1. LaInSc₂O₆ in R3, lattice fixed to that of LaYSc₂O₆: HSE06 theoretical energy band gap 4.57 eV
2. rocksalt vanadium carbide: PBE cell length a 4.154 Å, crystallographic density Dx 5.835 g/cc, average nearest-neighbour interatomic distance 2.077 Å [measured: a = 4.166 Å (B1 (NaCl)), density 5.77 g/cm³ (face-centred cubic)]
3. Pb3C2Ge in P3m1: PBEsol+SOC DOS within ~0.4 eV of EF 0.247 states/eV per atom
4. LaScAlBiO₆ in Pm, lattice fixed to that of LaScTiBiO₆: LDA theoretical smallest direct gap 1.948 eV
5. CsInI₄ in Cmmm: r²SCAN E_f -1.09 eV per atom
6. Ni₂As₂VO₈ in P2₁/c: PBE+U cell length a 5.990 Å, length of lattice vector b 5.027 Å, c-axis length 10.57 Å, interaxial angle β in the conventional cell 92.20 degrees
7. NaTlO in P6₃mc, biaxially strained by +0.5% in the (0001) plane: PBEsol theoretical smallest direct gap 1.528 eV
8. ZrSnTe4 in P3m1: PET-OMat-S (machine-learned potential) (remark: doubtful: it includes the strain energy of another functional's geometry) E_f -0.49 eV per atom
9. Sr₃CrN₃ in P6₃/m, under 2.5 GPa pressure: PBE cell length a 7.679 Å, c-axis length 5.216 Å, crystallographic density Dx 4.450 g/cc, average nearest-neighbour interatomic distance 2.124 Å, shortest Sr–neighbor distance in the first coordination shell 2.658 Å, longest Sr bond length in the first coordination shell 3.148 Å [measured: Sr3CrN3 (P63/m) at ambient pressure: a = 7.724, c = 5.249 Å (single crystal, single-crystal X-ray diffraction)]
10. Na2HgO2 in I4/mmm, +0.8% biaxial strain in the (001) plane: PBE strain component in the direction normal to (001) -0.206 %
11. Pt₃Ni₅Ge₂Si₂ in P3m1: PBEsol DOS within ~0.4 eV of EF 0.428 states/eV per atom
12. boron nitride in F-43m: GW (G0W0 from LDA) theoretical energy band gap 6.32 eV [measured: band gap 6.4 eV (zincblende, 300 K)]
13. copper aluminum oxide in R3m, under 1.5 GPa pressure: PBE volume 11.3 Å³/atom [measured: CuAlO2 (R-3m) at ambient pressure: volume 10.04 Å³/atom (diffraction)]
14. ordered Ba₀.₅Sr₀.₅CuO₂ in Amm2, uniaxial strain ε = +1.6% along [100]: PBE cell length a 4.125 Å, length of lattice vector b 3.833 Å, c-axis length 16.38 Å, crystallographic density Dx 5.337 g/cc, average nearest-neighbour interatomic distance 2.069 Å, shortest Cu–neighbor distance in the first coordination shell 1.872 Å
15. Pb2SSe in Pmm2, +1% uniaxial strain along [010]: WC (remark: doubtful) volume 27.9 Å³/atom
16. Pd3Ni5 in P2/m: PBEsol cell length a 4.399 Å, length of lattice vector b 2.625 Å, c-axis length 8.570 Å, crystallographic density Dx 10.52 g/cc, average nearest-neighbour interatomic distance 2.517 Å, interaxial angle β in the conventional cell 102.2 degrees
17. ordered In₀.₅Ga₀.₅P in P-4m2, lattice fixed to that of InGaAs₂: PW91 theoretical energy band gap 0.00 eV [measured: unstrained In0.5Ga0.5P (alloy, F-43m): band gap 1.9 eV (295 K)]
18. BiSc2InN4 in P4/mmm, +1% biaxial strain in the (001) plane: PBEsol cell length a 4.723 Å, c-axis length 4.692 Å, crystallographic density Dx 7.453 g/cc, average nearest-neighbour interatomic distance 2.346 Å, shortest Sc–neighbor distance in the first coordination shell 2.346 Å, longest Sc bond length in the first coordination shell 2.361 Å
19. RuNiSi₄ in R-3m: PBEsol volume 14.0 Å³/atom
20. HfVN₂ in P-6m2: LAK DOS within ~0.2 eV of EF 0.468 states/eV per atom, mean carrier speed at the Fermi energy 3.160 10⁵ m/s
21. Pb₃ZrTi₂O₉ in Pmm2, biaxially strained by +1% in the (010) plane: LDA (remark: doubtful) me* 1.02 m_0
22. Cu₆SnPb in Pmm2: r²SCAN (remark: doubtful: it includes the strain energy of another functional's geometry) E_f 0.11 eV per atom
23. Nb2Ti3W3N8 in P3m1, +3% biaxial strain in the (0001) plane: LDA DOS within ~0.4 eV of EF 0.370 states/eV per atom
24. GaAl₂P₃ in C222: PBE0@PBE theoretical energy band gap 2.91 eV
25. ordered W₀.₅Mo₀.₅SSe in P-6m2, uniaxial strain ε = +1% along [1-100]: PBE+D3(BJ) volume 18.6 Å³/atom
26. CrCo2Si in Fm-3m: WC DOS within ~0.2 eV of EF 0.556 states/eV per atom, mean carrier speed at the Fermi energy 1.892 10⁵ m/s, spin polarization near the Fermi level 98.80 %, maximum site-projected spin moment 1.935 μ_B
27. gallium phosphate in Pmc2₁: PBE theoretical energy band gap 2.55 eV [measured: GaPO4 (P3121): band gap 7.1 eV]
28. ordered In₀.₅Ga₀.₅Se₀.₅Te₀.₅ in P-6m2: MACE-MPA-0+D3(BJ) (machine-learned potential) (remark: without LO-TO splitting) highest optical phonon frequency at Γ 259 1/cm
29. AuAg₂Cu₂In₇ in P2, biaxially strained by -3% in the (001) plane: r2SCAN+D3(BJ) DOS within ~0.4 eV of EF 0.331 states/eV per atom
30. ordered HgSe₀.₂₅Te₀.₇₅ in P-43m: Stillinger-Weber (force field) Hill-averaged shear modulus GH 15.23 GPa, Hill Young's modulus EH 41.01 GPa, elastic stiffness constant C11 59.55 GPa, elastic stiffness constant C12 36.82 GPa, elastic stiffness constant C44 18.53 GPa, Poisson's ratio νH in the Hill approximation 0.346
31. Th₃Ge₂ in P4/mbm, -2.25% biaxial (001) strain at constant perpendicular cell length: PBEsol theoretical energy band gap 0.00 eV
32. CaLaAlO₄ in I4mm: SevenNet-l3i5 (machine-learned potential) volume 12.3 Å³/atom